Compound & Space group & Case & expt. & Functional & Remark & Result \\
\hline
ordered Zr0.5Hf0.5C & P4/mmm & lattice parameters set to ZrTiC2 values & - & PBEsol & - & density of states within about 0.2 eV of the Fermi energy 0.140 states/eV per atom \\
ordered Ba0.5Sr0.5ZrO3 & Pmm2 & +1.5% (001) biaxial strain & - & MACE-MPA-0 (machine-learned potential) & - & volume 15.5 Å^3/atom \\
D019 V3Sn & P6_3/mmc & 8 GPa & - & PBEsol & - & density of states within about 0.2 eV of the Fermi energy 1.319 states/eV per atom \\
Zr2MoN3 & I4/mmm & - & - & PBE & - & volume 11.6 Å^3/atom \\
InGaAl3P5 & Imm2 & - & - & PBEsol & - & volume 21.3 Å^3/atom \\
MgSb2TiS6 & R3 & - & - & vdW-DF-cx & - & direction-averaged hole mass mh (harmonic mean) 0.630 m₀ \\
Pb2FeSnO6 & P4/mmm & - & - & LDA & - & computed Eg 0.00 eV \\
diamond cubic lead & - & - & Pb (Fm-3m): volume 30.32 Å³/atom (diffraction) & r2SCAN & - & volume 41.6 Å^3/atom \\
ZrNbN2 & I41/amd & - & - & PET-MAD-S 1.6 (machine-learned potential) & - & E_f -1.53 eV atom⁻¹ \\
K2TiAs2 & Ibam & - & - & PBE & - & electron effective mass 1.79 m₀ \\
YGaO3 & R-3c & on the lattice of YAlO3 & - & HSE06 & - & computed Eg 6.73 eV \\
KScHf2O6 & P4/mmm & - & - & PBE+rVV10L & - & volume 13.3 Å^3/atom \\
HfO2 & Pca21 & +1% uniaxial strain along [100] & unstrained HfO2 (monoclinic, P21/c): smallest direct gap 5.61 eV (powder, 300 K, diffuse reflectance) & PBEsol & - & computed min. direct gap 4.473 eV \\
HfZrCl8 & P2 & - & - & PBE+D3(BJ) & - & volume 27.4 Å^3/atom \\
YIn2N3 & P-3m1 & - & - & MACE-MPA-0 (machine-learned potential) & - & volume 13.7 Å^3/atom \\
Bi2FeAlO6 & Pmm2 & (001)-plane biaxial strain: +2%, cell clamped out of plane & - & LDA & not the ground state & magnetic moment 0.50 μ_B/atom \\